| Formula | Space group | Functional | Remark | Result | lab value |
|---|---|---|---|---|---|
| silicon carbide | No. 8 | DFT-PBE | - | volume 10.8 Å³ per atom | SiC (R3m): volume 10.33 Å³/atom (diffraction) |
| potassium lanthanum chromium oxide (KLaCrO₃) | No. 44 | MACE-MPA-0 (machine-learned potential) | not the ground state; without LO-TO splitting | top optical phonon 505 cm⁻¹ | - |